First-principles data

Crystal & Symmetry & Case & Functional & Remark & Highest-frequency Γ mode without LO–TO splitting [cm-1] & observed \\
\hline
CoPd$_{3}$Ni$_{4}$ & No. 123 & - & EAM (force field) & without LO-TO splitting & 280 & - \\
Co$_{2}$Pd$_{3}$Fe & No. 25 & - & MACE-MPA-0 (machine-learned potential) & without LO-TO splitting & 214 & - \\
Sc$_{2}$Rh$_{4}$Pd$_{2}$B & No. 139 & - & GGA-PBEsol & without LO-TO splitting & 610 & - \\
NaPbTiBiO6 & F-43m & - & GGA-PBEsol & without LO-TO splitting & 791 & - \\
γ-Li$_{3}$PO$_{4}$ & - & +3% biaxial strain in the (010) plane, other dimensions held & r2SCAN meta-GGA & without LO-TO splitting & 1125 & unstrained Li3PO4 (Pnma): highest zone-centre phonon = 1153 cm⁻¹ (powder, infrared absorption) \\
RuPt$_{2}$AgIr$_{4}$ & No. 166 & - & MACE-MPA-0 (machine-learned potential) & without LO-TO splitting & 164 & - \\
C$_{10}$H$_{6}$S$_{2}$ & No. 2 & at 4 GPa & r²SCAN+D3(BJ) & without LO-TO splitting & 3291 & - \\
Pb$_{2}$Zn$_{2}$SSe$_{3}$ & No. 160 & - & PET-OMAD-S (machine-learned potential) & without LO-TO splitting & 244 & - \\
Al$_{4}$Ag$_{2}$PtCo & P4mm, No. 99 & - & r2SCAN meta-GGA & without LO-TO splitting & 389 & - \\
Zn4Sn3SiAs8 & C2 & - & PET-OMAD-S (machine-learned potential) & without LO-TO splitting & 371 & - \\
InAg$_{2}$Sb & No. 123 & - & DFT-LDA & without LO-TO splitting & 156 & - \\
CsAuC$_{2}$ & No. 131 & - & GGA-PBEsol & without LO-TO splitting & 2002 & CsAuC2 (P4/mmm): highest zone-centre phonon = 1993 cm⁻¹ (powder, Raman) \\
Mg2SnS4 & I-42m & - & SG4 & without LO-TO splitting & 352 & Mg2SnS4 (Pnma): highest zone-centre phonon = 400 cm⁻¹ (Raman) \\
RhPdBi & No. 129 & - & HSE06 hybrid DFT & without LO-TO splitting & 218 & - \\
La$_{4}$Co$_{3}$Zn & No. 25 & - & PET-OMat-S (machine-learned potential) & doubtful: it relaxed to a cell whose proportions differ from the given one's by over 8%; without LO-TO splitting & 199 & - \\
LaNiRuGe$_{2}$ & No. 119 & - & MACE-MPA-0 (machine-learned potential) & without LO-TO splitting & 224 & - \\
LaPd5Al4 & P4/mmm & - & PET-OMat-S (machine-learned potential) & without LO-TO splitting & 306 & - \\
MgLi$_{3}$ & No. 221 & on the lattice of MgGa3 & PET-OMat-S (machine-learned potential) & without LO-TO splitting & 366 & - \\
Pb$_{4}$N$_{2}$HCl & No. 166 & - & PET-OMAD-S (machine-learned potential) & without LO-TO splitting & 492 & - \\
MnFeCoNi & No. 119 & - & DFT-LDA & without LO-TO splitting & 307 & - \\
SrGeF$_{6}$ & No. 225 & - & GGA-PBEsol & without LO-TO splitting & 654 & - \\
Sc$_{5}$Sb$_{4}$Se & No. 87 & - & PET-OMat-S (machine-learned potential) & without LO-TO splitting & 220 & - \\
Zn$_{5}$Sc$_{3}$ & No. 65 & - & r2SCAN meta-GGA & without LO-TO splitting & 256 & - \\
Ti$_{5}$Co$_{6}$Ni & No. 71 & - & MACE-MPA-0 (machine-learned potential) & without LO-TO splitting & 295 & - \\
HfCdGa$_{2}$ & No. 123 & - & GGA-PBEsol & without LO-TO splitting & 197 & - \\
LaMnNP & P4/nmm & - & DFT-LDA & doubtful; without LO-TO splitting & 729 & - \\
Cd2GeO4 & Pbam & - & SevenNet-l3i5 (machine-learned potential) & without LO-TO splitting & 599 & - \\
InGa4P3Sb2 & Imm2 & - & MACE-MPA-0 (machine-learned potential) & without LO-TO splitting & 327 & - \\
In4B2As5Sb & P3m1 & - & GGA-PBEsol & without LO-TO splitting & 620 & - \\
TiWNiSi$_{3}$ & No. 38 & - & MACE-MPA-0 (machine-learned potential) & doubtful: it relaxed to a cell whose proportions differ from the given one's by over 8%; without LO-TO splitting & 435 & - \\
MgZn$_{4}$O$_{5}$ & No. 71 & - & MACE-MPA-0+D3(BJ) (machine-learned potential) & without LO-TO splitting & 532 & - \\
Ti$_{3}$Rh$_{6}$MnFe$_{2}$ & No. 12 & - & PET-OMat-S (machine-learned potential) & not the ground state; without LO-TO splitting & 263 & - \\